First-principles data

Within r²SCAN, PtPd₃Si₄ (space group Pm) ((010) biaxial strain, ε = +1.2%) is found to have a longest center-to-vertex distance in the Si coordination polyhedron of 2.806 Å and an ε⊥ (normal to the (010) plane) of -1.517 %.
Sr₂TiSnO₆ (space group Fm3̄m) was studied in GGA-PBE, where its ε(0) equals 55.
Experiment gives unstrained PbSnS2 (Pnma) an optical gap of 1.05 eV. PbSnS₂ (space group R3̄m) (ε_biax = +1.5% in the (112̄0) plane, all other strains zero) was studied in GGA-PBEsol, where its theoretical band gap equals 0.0 eV.
Within GGA-PBE, FeNi₂O₄ (space group Fd3̄m) (remark: doubtful: a missing or small moment may come from starting with too little spin, or none) is found to have a cell length a of 8.111 Å, a D_calc of 5.906 g/cc and a mean nearest-neighbor separation of 1.863 Å.
Within r²SCAN, Li8PbO6 (space group R-3) is found to have a theoretical band gap of 3.1 eV.
Within MACE-MPA-0+D3(BJ) (machine-learned potential), WMoS₄ (space group P6̄m2) ((0001) biaxial strain, ε = +2.4%) is found to have a V/N of 19 Å^3/atom.
Within GGA-PBE, Cr3Ir20C6 (space group Fm-3m) is found to have a magnetic moment per atom of 0.2 μB per atom.
Measurements on unstrained GeS (orthorhombic layered, Pnma) find a hole mass of 2.44 m_e (along c, 77 K, ARPES). Within revPBE, orthorhombic GeS (ε_biax = +2.4% in the (100) plane, all other strains zero) (remark: doubtful) is found to have a mh* (harmonic average over directions) of 0.525 m_0.
Within GGA-PBEsol, In₂GaAl₂P₅ (space group Cm) ((100) biaxial strain, ε = +2.25%) (remark: doubtful) is found to have a conduction-band effective mass of 0.43 m_0.
Within GGA-PBE, WMoN₂ (space group P3m1) ((112̄0) biaxial strain, ε = +1.5%) is found to have a DOS near EF (about ±0.2 eV) of 0.695 states/eV per atom, a total energy per atom referenced to zero strain of 6.998 meV/atom and an avg. in-plane stress (+ = tension) of 6.076 GPa.
Within GGA-PBEsol, NiFe₂O₄ (space group Fd3̄m) (at 5 gigapascals) is found to have a V/N of 9 Å^3/atom.
Within GGA-PBE, PdAs₂O₆ (space group P3̄1m) (in the unit cell of NiAs₂O₆) is found to have a DOS near EF (about ±0.2 eV) of 0.409 states/eV per atom.
VCoSi (space group F4̄3m) was studied in LDA, where its frequency of the lowest Γ-point optical mode (negative values denote imaginary frequencies) equals 319.6 cm^-1.
Au₂Pd₂SnSb (space group Pmm2) was studied in MACE-MPA-0 (machine-learned potential) (remark: doubtful: it relaxed to a cell whose proportions differ from the given one's by over 8%), where its frequency of the lowest Γ-point optical mode (negative values denote imaginary frequencies) equals -41.62 cm^-1.
SrLaZnSbO₆ (space group F4̄3m) was studied in PBEsol+U, where its conduction-band effective mass equals 0.28 m_0.
HfZrN₂ (space group P4/mmm) was studied in GGA-PBE, where its heat of formation equals -1.8 eV per atom.
MgCdZnTe3 (space group P3m1) (+1% biaxial strain in the (0001) plane) was studied in HSE06@PBE, where its theoretical band gap equals 1.7 eV.
Measurements on SnO (tetragonal, P4/nmm) find a formation enthalpy of -286 kJ/mol. Within LDA, SnO (space group Cmce) (remark: doubtful: it includes the strain energy of another functional's geometry) is found to have a heat of formation of -1.4 eV per atom.
Within SevenNet-0 (machine-learned potential), cubic Rb₃Bi (space group Fm3̄m) is found to have a V/N of 47 Å^3/atom.
ZrTiPb₂ (space group Pmma) (+3% uniaxial deformation along [100]) was studied in LDA, where its DOS near EF (about ±0.2 eV) equals 0.563 states/eV per atom, its total energy per atom referenced to zero strain equals 4.322 meV/atom and its uniaxial stress (tension positive) equals 2.133 GPa.
GeSiO₄ (space group P2₁) (-1.5% uniaxial deformation along [100]) was studied in SevenNet-l3i5 (machine-learned potential), where its total energy per atom referenced to zero strain equals 0.575 meV/atom and its uniaxial stress (tension positive) equals -0.792 GPa.
As measured, unstrained AuO2F6 (P-1) has a volume of 13.06 Å³/atom (diffraction). Within rev-vdW-DF2, alpha-AuO₂F₆ ((001) biaxial strain, ε = +3%) is found to have a V/N of 13 Å^3/atom.
Within PBE+SOC, LaPbAlNbO₆ (space group F4̄3m) (at 5 gigapascals) is found to have a DOS near EF (about ±0.2 eV) of 0.549 states/eV per atom.
Pd₅CoSi₂Ge (space group Amm2) (-2% uniaxial deformation along [100]) was studied in PET-OMat-S (machine-learned potential), where its total energy per atom referenced to zero strain equals 1.330 meV/atom and its uniaxial stress (tension positive) equals -1.407 GPa.
Within HSE06, Hf2ZrTiO8 (space group P-42m) is found to have a theoretical band gap of 5.2 eV.
Sr₂Zn₄TlIn (space group R3̄m) was studied in PBE+D3, where its heat of formation equals -0.2 eV per atom.
HfTiSe4 (space group R-3m) (at 6 GPa) was studied in rSCAN, where its DOS near EF (about ±0.2 eV) equals 0.490 states/eV per atom.
Within GGA-PBEsol, cubic double perovskite Ba₂ScTaO₆ is found to have a conduction-band effective mass of 0.55 m_0.
Within PET-OMat-S (machine-learned potential), Fe₃Co₂Mn (space group P3̄m1) ((101̄0) biaxial strain, ε = -1%) is found to have a total energy per atom referenced to zero strain of 2.716 meV/atom and an avg. in-plane stress (+ = tension) of -3.881 GPa.
In the lab, SnO2 (Pbcn) shows a bulk modulus of 208 GPa (powder, X-ray diffraction in a diamond anvil cell). Within GGA-PBEsol, alpha-PbO2-type SnO₂ (space group Pbcn) is found to have a bulk modulus B of 183 GPa.
Measurements on Mg0.5Zn0.5O (alloy) find a band gap of 4.5 eV (film). Within GGA-PBEsol, MgZnO2 (space group R-3m) (-0.75% uniaxial strain along [0001]) is found to have a theoretical band gap of 2.6 eV.
Within GGA-PBE, Ba3Mo2O7 (space group I4/mmm) (-1% biaxial strain in the (110) plane) is found to have a theoretical band gap of 0.0 eV.